formula	space group	theory	remark	formation energy [eV atom⁻¹]	experiment
Cu4Ca2Se3S	Cm	r2SCAN	-	-1.0	-
ZrHf2CN2	I4/mmm	PBEsol	-	-1.6	-
AlIn3S6	Cm	r2SCAN	-	-0.9	-
HfNbSi4C6	Cm	SCAN+rVV10	doubtful: it includes the strain energy of another functional's geometry	-0.1	-
intermetallic TiAl	P21/m	RPA@r2SCAN	-	-0.4	TiAl (P4/mmm): formation enthalpy = -72.7 kJ/mol, or -0.377 eV per atom
NbLi3S3Te	R3m	HSE06	doubtful: it includes the strain energy of another functional's geometry	-1.2	-
intermetallic CoRu3	C2/m	LDA	doubtful: it includes the strain energy of another functional's geometry	0.2	-
intermetallic TaAuAl	P-62m	r2SCAN	-	-0.1	-
Ga2PSb	I-42d	HSE06	-	-0.3	-
scandium zinc carbide Sc3ZnC	Pm-3m	LDA	-	-0.4	-
strontium iron copper oxide Sr3FeCu2O6	C2/m	PBEsol	-	-1.9	-
In2PAs	P3m1	r2SCAN	-	-0.4	-
LaRhPdAu	Pmmm	PET-OMAD-S (machine-learned potential)	-	-0.6	-
Hf3RuGa2	P4/mmm	HSE06	doubtful: it includes the strain energy of another functional's geometry	-0.5	-
intermetallic Zr4NiCu	Cmmm	r2SCAN+rVV10	-	-0.2	-
NbGeP	P4/nmm	LDA	doubtful: it includes the strain energy of another functional's geometry	-0.6	-
tin rhenium sulfide SnReS4	R3m	r2SCAN+D3(BJ)	-	-0.3	-
intermetallic Ni2Al	Cmc21	HSE06	-	-0.3	-
Ge2In2STe4	P-3m1	HSE06	doubtful: it includes the strain energy of another functional's geometry	-0.2	-
indium gallium nitride In2GaN3	P3m1	r2SCAN	-	-0.2	-
tantalum niobium nitride TaNb5N6	P-6	PET-OMat-S (machine-learned potential)	-	-1.1	-
In3Al2As5	Imm2	PET-MAD-S 1.6+D3(BJ) (machine-learned potential)	-	-0.5	-
Na3F2Cl	P-3m1	PBEsol	-	-2.4	-
Ag2ZnGa	I-4m2	r2SCAN	-	0.0	-